Calculated properties

Pb4Cd2Se3Te3 [Cm] / DFT-r2SCAN (remark: doubtful) / electron band mass: 0.21 m₀
orthorhombic La2Ag4ZnIn3 [#38], +4.5% shear deformation between [100] and [010] / PET-OMAD-S (machine-learned potential) (remark: without LO-TO splitting) / highest Γ-point phonon frequency: 220 cm^-1
tetragonal Rb2NaLiSe2 [#115] / r²SCAN-L / theoretical smallest direct gap: 2.678 eV
tetragonal Nb3Rh2Pt [#123] / DFT-HSE06 / D(E) averaged from about 0.2 eV below to about 0.2 eV above EF: 0.658 states/eV per atom
tetragonal Fe2Ni3Cu [#123] / PBEsol+SOC / magnetization M: 1.10 μB/atom
cubic Rb2MgCdF6 [#225], under biaxial strain of +2.25% in the (001) plane, other dimensions fixed / r²SCAN+SOC / theoretical smallest direct gap: 5.814 eV
monoclinic CsKH2S2 [#6] / DFT-r2SCAN / electron band mass: 0.41 m₀
trigonal NbW4Mo [#156] / r²SCAN+rVV10 / average volume per atom: 16.1 Å³ per atom
monoclinic Sn2GePb5 [#6], +4.5% biaxial strain parallel to (001) / DFT-HSE06 / average volume per atom: 40.0 Å³ per atom
fergusonite LaNbO4 [C2/c], -2.4% biaxial strain in the (001) plane / DD-PBE0 / theoretical energy gap: 5.65 eV [experimental value: unstrained LaNbO4 (monoclinic fergusonite, C2/c): band gap = 4.35 eV (powder, UV-vis diffuse reflectance)]
orthorhombic Y6Zn3AlGa2 [#71], +1.2% [001] uniaxial strain / PET-OMat-S (machine-learned potential) (remark: without LO-TO splitting) / highest Γ-point phonon frequency: 249 cm^-1
SrPbO2 [P4mm] / DFT (LDA) (remark: doubtful: the cell and its end members may not have kept one structure) / ΔH_mix relative to PbO (P4/nmm) and SrO (P4/nmm): -2.959 meV atom⁻¹
trigonal BeCd2Te3 [#156], at the lattice parameters of BeZn2Te3 / HISS+SOC / theoretical energy gap: 2.13 eV
BaRhGa3 [I4mm] / DFT-r2SCAN / ρph(300 K) in the ab plane: 28.89 μΩ-cm / ρph(300 K) along c: 56.31 μΩ-cm / EPC constant λ: 0.717 / electron mean free path at room temperature: 4.397 nm
trigonal In2GaTeSe2 [#156] / DFT (LDA) (remark: doubtful: it includes the strain energy of another functional's geometry) / heat of formation: -0.40 eV per atom
monoclinic InGaAl2N3Sb [#6] / DFT-PBEsol / D(E) averaged from about 0.2 eV below to about 0.2 eV above EF: 0.196 states/eV per atom
rhombohedral ordered ZrAs0.5P0.5 [#160] / TASK (remark: doubtful) / intraband plasma energy for polarisation parallel to the c axis: 1.031 eV / bulk resistivity × MFP, c direction: 164.0 10⁻¹⁶ Ω m²
β-CuCNS [#186], +0.5% biaxial strain parallel to (10-10) / DFT-PBEsol (remark: without LO-TO splitting) / highest Γ-point phonon frequency: 2161 cm^-1 [experimental value: unstrained CuCNS (3-layer polytype, R3m): highest zone-centre phonon = 2173 cm⁻¹ (powder, Raman)]
Hg2Br3I [Cm] / HSE06+D3 / a-axis lattice constant: 7.154 Å / b-axis lattice constant: 4.796 Å / unit cell dimension c: 13.08 Å / density: 5.681 g/cm3 / avg. NN distance rNN: 2.489 Å / β angle of the conventional unit cell: 90.08 degrees
hexagonal cadmium selenide, +1% biaxial strain parallel to (10-10) / B1WC / theoretical energy gap: 1.38 eV [experimental value: unstrained CdSe (P63mc): band gap = 1.7 eV (bulk)]
orthorhombic Na4Mg2Zn2SbAs3 [#42] / DFT-HSE06 (remark: doubtful: the cell and its end members may not have kept one structure) / ΔH_mix relative to Na2MgZnAs2 (P-4m2) and Na2MgZnSb2 (P-4m2): 9.803 meV atom⁻¹
VTaGe4 [C2/m] / DFT-PBEsol / K0: 155 GPa
monoclinic InAlGa2Se6 [#8] / DFT-PBEsol / average volume per atom: 23.3 Å³ per atom
trigonal Ca3Mg2Cu2P4 [#164] / optPBE-vdW / directionally averaged hole effective mass (harmonic mean): 0.202 m₀
zinc oxide, +3% shear deformation between [1-100] and [11-20] / BLYP / theoretical energy gap: 0.94 eV [experimental value: unstrained ZnO (P63mc): band gap = 3.4 eV]
rhombohedral ordered Ga0.25Al0.75Sb [#160] / OFR2 / theoretical energy gap: 0.80 eV
orthorhombic MgHgBeS3 [#44], -3% biaxial strain parallel to (001) / DFT (LDA) / energy difference ΔE with respect to the unstrained lattice: 8.992 meV atom⁻¹ / average in-plane stress (σxx + σyy)/2 (tensile > 0): -2.465 GPa
tetragonal Y4TiAl5 [#123] / PET-OMat-S (machine-learned potential) (remark: without LO-TO splitting) / highest Γ-point phonon frequency: 309 cm^-1
tetragonal Ag5Cu3 [#123] / DFT-PBEsol / stiffness matrix element C33: 143.8 GPa / stiffness matrix element C44: 61.36 GPa / Poisson's ratio (Voigt–Reuss–Hill average): 0.380 / longitudinal sound speed in the polycrystalline material: 4.165 km/s / polycrystalline transverse sound velocity: 1.831 km/s / Debye temperature derived from elastic moduli: 251.2 K
Sr2AgP [R-3m] / DFT-PBEsol / K0: 29 GPa
hexagonal CsGdO2 [#194] / DFT-HSE06 / average volume per atom: 19.1 Å³ per atom
tetragonal Ti8Mo2CuNi [#139] / DFT-r2SCAN / D(E) averaged from about 0.4 eV below to about 0.4 eV above EF: 1.365 states/eV per atom